Crystal & Symmetry & Case & Method & Remark & Result & lab value \\
\hline
V3Cr2 & I4/mmm & - & r²SCAN & - & ΔE$_f$ 0.02 eV/atom & - \\
orthorhombic perovskite YbVO$_3$ & - & - & r²SCAN & - & mass density 8.31 g/cc; energy relative to competing phases -47 meV atom⁻¹; atomisation energy per atom 6.20 eV/atom & - \\
Mg$_3$GaN & Pm$\bar{3}$m & - & r²SCAN & - & calculated band gap E$_g$ 0.00 eV & - \\
LaNiTeO6 & C2 & - & r²SCAN & the magnetic order is undecided & highest magnetic moment on any atom 0.85 μB; saturation magnetisation μ_0M_s 0.10 T; magnetic energy difference ΔE = E$_{other}$ − E$_{FM}$ (lowest-energy other order) 0.0 meV per magnetic atom & - \\
Ruddlesden-Popper Sr$_3$Fe$_2$O$_6$(001) slab & - & - & r2SCAN+U & - & surface formation energy 0.75 J m⁻² & - \\
Pt3CuAs8 & R-3 & - & r2SCAN+rVV10 & - & modulus of rigidity 76 GPa; E-modulus 192 GPa & - \\
Ba$_{24}$CrW$_7$O$_{48}$ & Fm$\bar{3}$m & - & HSE & - & net spin moment 0.00 μB per atom & - \\
Ga$_6$SnTe$_{10}$ & C2 & - & r2SCAN+rVV10 & - & net spin moment 0.00 μB per atom & - \\
BaMg$_2$Au$_3$(130) slab & Cmcm & - & r²SCAN & - & surface formation energy 0.70 J m⁻² & - \\
ScFe$_4$Al$_8$(100) slab & I4/mmm & - & r²SCAN & - & surface formation energy 1.69 J m⁻² & - \\
LiTaO2 & P63/mmc & - & r²SCAN & - & surface oxygen vacancy formation energy 5.88 eV & - \\
n = 2 Ruddlesden–Popper Sr$_3$Ti$_2$O$_7$ & - & - & a search for surface states (r2SCAN) & - & surface band gap (semilocal DFT) 2.25 eV & - \\
Fe$_2$ReAl & P4/mmm & - & r²SCAN & - & modulus of rigidity 101 GPa; E-modulus 257 GPa & - \\
Sn$_3$GeO$_8$ & Immm & Cu at an interstitial site & the study of a defect (r2SCAN, against HSE06's band edges) & - & energy of formation of the defect with the Fermi energy at the gap centre, in the growth limit that favours it 0.75 eV; E$_f$(Cu_i) at E$_F$ = E$_{VBM}$ + E$_g$/2 with μ_Cu at its elemental value 0.75 eV & - \\
Hf$_6$PtC$_4$ & Cmcm & - & a search for surface states (r2SCAN, from the crystal's gap and with no slab) & with no slab calculated & surface band gap (semilocal DFT) 0.00 eV & - \\
MnZr$_7$O$_{16}$ & P1 & - & r²SCAN & - & average volume per atom 11.6 Å³ per atom & - \\
chalcopyrite copper indium diselenide(110) slab & I$\bar{4}$2d & - & r²SCAN & - & ionization potential (IP) 5.10 eV & CuInSe2 (I-42d): ionisation energy 5.65 eV (single crystal, (011) face, photoelectron spectroscopy) \\
LiSnTe2 & R-3m & (10-14) surface & r2SCAN+rVV10 & - & work function φ 4.80 eV & - \\
Pr$_3$Ni$_4$Ga$_4$ & Immm & - & r²SCAN & - & average volume per atom 19.1 Å³ per atom & - \\
langasite-type BNGS & - & - & r²SCAN & - & average volume per atom 14.3 Å³ per atom & - \\
CdSbO2F & P21/c & - & r2SCAN+rVV10 & - & ΔE$_f$ -1.72 eV/atom & - \\
Ti$_5$Te$_8$ & C2/m & spin polarisation off & r²SCAN & - & average volume per atom 26.1 Å³ per atom & - \\
Ti$_3$VMo(100) slab & P2$_1$/m & - & r²SCAN & - & work function φ 3.48 eV & - \\
Ba$_3$In$_4$O$_9$ & R32 & - & r²SCAN & - & modulus of rigidity 48 GPa; E-modulus 127 GPa & - \\
Li$_3$Ga$_2$ & R$\bar{3}$m & - & r2SCAN+rVV10 & - & ΔE$_f$ -0.35 eV/atom & - \\
LaTiSbO$_6$ & P312 & - & r²SCAN & - & integrated molar absorption coefficient of the strongest IR line 2519 km/mol per formula unit; total integrated infrared absorption intensity per unit volume 79.61 km/mol per Å³; ratio of strongest-line to total infrared intensity (I$_{max}$/I$_{tot}$) 26 %; maximum phonon frequency ω$_{max}$ at the Gamma point (no NAC) 680 1/cm & - \\
BaPd$_3$Sb(121) slab & Imma & - & r2SCAN+rVV10 & - & work function φ 3.90 eV & - \\
Ca$_2$Ga$_2$GeO$_7$ & P2$_1$ & - & HSE & - & calculated band gap E$_g$ 4.99 eV & - \\
Bi3Al5O12 & Ia-3d & Pd on Bi's site & r2SCAN, against HSE06's band edges & - & donor transition level below the conduction band minimum 4.03 eV; acceptor ionization energy 0.98 eV; ionisation energy of the defect's deepest level with respect to the closer band edge 2.04 eV & - \\
ScNi$_2$Ge(10$\bar{1}$2) slab & P6$_3$/mmc & spin polarisation off & r²SCAN & - & surface formation energy 1.74 J m⁻² & - \\
Mn$_6$GeSi & C2/m & - & r²SCAN & the magnetic order is undecided & highest magnetic moment on any atom 3.45 μB; saturation magnetisation μ_0M_s 0.00 T; absolute value of the spin polarization at E$_F$ 0.00 % & - \\
LiMo2O4 & Imma & - & r2SCAN+U & - & average volume per atom 11.9 Å³ per atom & - \\